Computed values

Task: estimate the r²SCAN result for the Pd-Ag compound Pd$_3$Ag$_2$ (space group No. 123) (+2% biaxial strain in (001), no Poisson relaxation).
Answer: average nearest-neighbour interatomic distance 2.832 angstrom, shortest Pd–neighbor distance in the first coordination shell 2.786 angstrom and longest Pd–neighbour distance in the first coordination sphere 2.873 angstrom

Task: estimate the vdW-DF2 result for molybdenum aluminum carbide (Mo$_3$AlC$_2$) (space group No. 194) (remark: doubtful: it includes the strain energy of another functional's geometry).
Answer: formation energy per atom 0.01 eV per atom

When RhPb2 (I4/mcm) is measured, the volume is 21.64 Å³/atom (diffraction).
Q: What does PET-MAD-S 1.6 (machine-learned potential) give for the Rh-Pb compound RhPb$_2$ (space group No. 70)?
A: The V/N is 22.5 Å³/atom.

Task: estimate the PBEsol result for the Ta-Cr compound Ta$_2$Cr$_3$ (space group No. 139).
Answer: V/N 13.7 Å³/atom

Q: What does PBEsol give for CaCoS2O8 (space group C2/m)?
A: The maximum spin magnetic moment on a single atom is 2.609 μB.

Q: What does r²SCAN0 give for cadmium mercury selenide (Cd$_2$Hg$_3$Se$_5$) (space group No. 119)?
A: The calculated bandgap is 1.14 eV.

Q: What does r²SCAN give for sodium calcium arsenide (NaCaAs) (space group No. 216)?
A: The lowest photon energy hν with α ≥ 10 μm⁻¹ is 2.441 eV, the optical reflectivity at a wavelength of 589 nm is 24.78 %, the optical constant n at 589 nm is 2.983, the k (589 nm) is 0.009, the optical constant n at 193 nm is 0.961 and the k (193 nm) is 1.557.

Task: estimate the PBEsol result for potassium ruthenium oxide (KRuO$_3$) (space group No. 221).
Answer: V/N 11.5 Å³/atom

Q: What does LDA give for zirconium titanium carbide (Zr$_4$TiC$_4$) (space group No. 87) (remark: doubtful: it includes the strain energy of another functional's geometry)?
A: The formation energy per atom is -0.87 eV per atom.

Q: What does PBEsol give for the Ti-Ni-Al compound Ti$_6$NiAl (space group No. 200)?
A: The K$_0$ is 129 GPa.

In the lab, unstrained TaCo2 (Fd-3m) shows a volume of 12.59 Å³/atom (diffraction).
Q: What does r²SCAN give for TaCo2 (space group Fd-3m) (+0.75% biaxial strain in the (001) plane) (remark: doubtful)?
A: The V/N is 12.9 Å³/atom.

Task: estimate the PBEsol result for HgCd2S2Se (space group I4mm).
Answer: formation energy per atom -0.34 eV per atom